Task: estimate the DFT-PBE result for ordered Sn<sub>1.5</sub>Si<sub>3.5</sub>C (P3m1) (under 8 GPa pressure).
Answer: electronic density of states near the Fermi level (within about 0.4 eV) 0.244 states/eV per atom

Task: estimate the DFT (LDA) result for Ti<sub>3</sub>Mo<sub>3</sub>C<sub>5</sub> (Cm).
Answer: electronic density of states near the Fermi level (within about 0.4 eV) 0.378 states/eV per atom

Task: estimate the DFT-r2SCAN result for VWO<sub>5</sub> (Pmc2<sub>1</sub>).
Answer: electronic density of states near the Fermi level (within about 0.4 eV) 0.320 states/eV per atom

Task: estimate the PBE+D3(BJ) result for V3ReS6Se2 (P3m1).
Answer: electronic density of states near the Fermi level (within about 0.4 eV) 0.613 states/eV per atom, spin polarization near E<sub>F</sub> -7.91 % and largest atomic spin magnetic moment 0.734 μ_B

Task: estimate the DFT-PBE result for MgCu<sub>5</sub>S<sub>6</sub> (Cm).
Answer: electronic density of states near the Fermi level (within about 0.4 eV) 0.756 states/eV per atom

Q: What does DFT-PBE give for Nb<sub>6</sub>WC<sub>2</sub>N<sub>5</sub> (P3m1)?
A: The electronic density of states near the Fermi level (within about 0.4 eV) is 0.290 states/eV per atom.

Q: What does DFT-r2SCAN give for TaNbSe<sub>5</sub> (P2/m)?
A: The electronic density of states near the Fermi level (within about 0.4 eV) is 0.561 states/eV per atom.

Q: What does vdW-DF-cx give for ZrTi<sub>6</sub>N<sub>7</sub> (C2/m)?
A: The electronic density of states near the Fermi level (within about 0.4 eV) is 0.418 states/eV per atom.

Task: estimate the DFT-r2SCAN result for RuMo<sub>5</sub>N<sub>6</sub> (P-3m1).
Answer: electronic density of states near the Fermi level (within about 0.4 eV) 0.569 states/eV per atom

Task: estimate the DFT-r2SCAN result for TiNi<sub>4</sub>As<sub>2</sub> (P4<sub>2</sub>/mnm).
Answer: electronic density of states near the Fermi level (within about 0.4 eV) 0.764 states/eV per atom

Task: estimate the optB88-vdW result for spinel NiCr<sub>2</sub>O<sub>4</sub> (Fd-3m) (+4.5% (001) biaxial strain).
Answer: electronic density of states near the Fermi level (within about 0.4 eV) 0.475 states/eV per atom, spin polarization near E<sub>F</sub> 99.56 % and largest atomic spin magnetic moment 2.661 μ_B
Experiment gives unstrained NiCr2O4 (Fddd) an ordered moment of 1.83 μB (for Ni, 2 K, neutron powder diffraction).

Q: What does DFT-r2SCAN give for HfNbN<sub>2</sub> (Imma)?
A: The electronic density of states near the Fermi level (within about 0.4 eV) is 0.367 states/eV per atom.

Q: What does GFN1-xTB (tight binding) give for TaMo<sub>3</sub>S<sub>6</sub>Se<sub>2</sub> (Pm) ((001) plane strained biaxially by +2%, remaining dimensions unchanged)?
A: The electronic density of states near the Fermi level (within about 0.4 eV) is 0.281 states/eV per atom, the total energy per atom referenced to zero strain is 8.031 meV atom⁻¹ and the mean biaxial stress (tension positive) is 3.450 GPa.

Q: What does DFT-PBE give for La<sub>3</sub>FeAl<sub>2</sub>O<sub>9</sub> (P-3m1) (+1.8% [1-100]/[11-20] shear strain) (remark: doubtful)?
A: The electronic density of states near the Fermi level (within about 0.4 eV) is 0.363 states/eV per atom and the spin polarization near E<sub>F</sub> is -31.62 %.

Q: What does DFT-PBEsol give for PdSe<sub>2</sub> (Pa-3) (-1.5% (110) biaxial strain)?
A: The electronic density of states near the Fermi level (within about 0.4 eV) is 0.575 states/eV per atom, the total energy per atom referenced to zero strain is 3.363 meV atom⁻¹ and the mean biaxial stress (tension positive) is -1.817 GPa.

Task: estimate the PW91 result for Ti3NbO8 (P2/m) (remark: doubtful).
Answer: electronic density of states near the Fermi level (within about 0.4 eV) 0.339 states/eV per atom

Q: What does DFT-PBEsol give for Ta<sub>4</sub>WVC<sub>6</sub> (P3m1)?
A: The electronic density of states near the Fermi level (within about 0.4 eV) is 0.379 states/eV per atom.

Task: estimate the DFT-PBEsol result for TaSi<sub>5</sub>C<sub>5</sub>Sn (P3).
Answer: electronic density of states near the Fermi level (within about 0.4 eV) 0.230 states/eV per atom

Task: estimate the DFT (LDA) result for MoReSn2S8 (Pmm2) (+1% uniaxial strain along [001]).
Answer: electronic density of states near the Fermi level (within about 0.4 eV) 0.362 states/eV per atom

Q: What does DFT-PBEsol give for ordered Hf<sub>0.25</sub>Zr<sub>0.75</sub>Si (Pmmn)?
A: The electronic density of states near the Fermi level (within about 0.4 eV) is 0.472 states/eV per atom.

Q: What does DFT-PBE give for LiNbS<sub>2</sub> (P-6m2) (-1.5% (0001) biaxial strain)?
A: The electronic density of states near the Fermi level (within about 0.4 eV) is 0.328 states/eV per atom, the total energy per atom referenced to zero strain is 4.165 meV atom⁻¹ and the mean biaxial stress (tension positive) is -2.692 GPa.

Q: What does DFT (LDA) give for ordered Ta<sub>0.25</sub>Nb<sub>0.75</sub>Co<sub>2</sub> (R3m) ([0001] axis strained uniaxially by +1.6%)?
A: The electronic density of states near the Fermi level (within about 0.4 eV) is 1.580 states/eV per atom and the largest atomic spin magnetic moment is 0.002 μ_B.

Q: What does DFT (LDA) give for Au<sub>4</sub>Cu<sub>5</sub>Sn<sub>3</sub> (P3m1)?
A: The electronic density of states near the Fermi level (within about 0.4 eV) is 0.257 states/eV per atom.

Q: What does DFT-PBEsol give for Hf2CrN3 (C2/c)?
A: The electronic density of states near the Fermi level (within about 0.4 eV) is 0.425 states/eV per atom, the spin polarization near E<sub>F</sub> is 6.33 % and the largest atomic spin magnetic moment is 2.185 μ_B.

Task: estimate the DFT-PBEsol result for ordered Zr<sub>1.5</sub>Ti<sub>1.5</sub>CN<sub>2</sub> (Cm) ([010] axis strained uniaxially by +3%).
Answer: electronic density of states near the Fermi level (within about 0.4 eV) 0.339 states/eV per atom, total energy per atom referenced to zero strain 12.13 meV atom⁻¹ and uniaxial stress (tension positive) 11.90 GPa

Task: estimate the DFT-PBEsol result for Mo<sub>3</sub>P (I-42m) (-2.4% (001) biaxial strain).
Answer: electronic density of states near the Fermi level (within about 0.4 eV) 0.666 states/eV per atom, total energy per atom referenced to zero strain 25.51 meV atom⁻¹ and mean biaxial stress (tension positive) -12.08 GPa

Task: estimate the DFT-PBEsol result for ordered W<sub>0.5</sub>Mo<sub>0.5</sub>N (Pnnm) (remark: doubtful: the cells may differ in a second way, such as a distortion that only some of them made, so their differences needn't come from the stated change).
Answer: electronic density of states near the Fermi level (within about 0.4 eV) 0.445 states/eV per atom and energy relative to the Cm ordering 6.147 meV atom⁻¹

Task: estimate the rVV10 result for NbTiMo<sub>2</sub>Te<sub>8</sub> (Pmm2).
Answer: electronic density of states near the Fermi level (within about 0.4 eV) 0.656 states/eV per atom

Q: What does DFT (LDA) give for Be<sub>12</sub>V (I4/mmm) (+1% (001) biaxial strain)?
A: The electronic density of states near the Fermi level (within about 0.4 eV) is 0.246 states/eV per atom and the largest atomic spin magnetic moment is 0.007 μ_B.

Q: What does DFT-PBE give for Ti<sub>6</sub>AlSiC<sub>4</sub> (P-6m2) (+1% (0001) biaxial strain) (remark: doubtful: the average over energy may be far from the value at the Fermi level itself, and can even change the other way)?
A: The electronic density of states near the Fermi level (within about 0.4 eV) is 0.316 states/eV per atom.

Task: estimate the DFT-r2SCAN result for RbVMnO<sub>6</sub> (Imma) (+2.25% (100) biaxial strain).
Answer: electronic density of states near the Fermi level (within about 0.4 eV) 0.463 states/eV per atom, spin polarization near E<sub>F</sub> 92.65 % and largest atomic spin magnetic moment 1.514 μ_B

Task: estimate the rev-vdW-DF2 result for WTi<sub>3</sub>Se<sub>2</sub>Te<sub>6</sub> (P3m1).
Answer: electronic density of states near the Fermi level (within about 0.4 eV) 0.617 states/eV per atom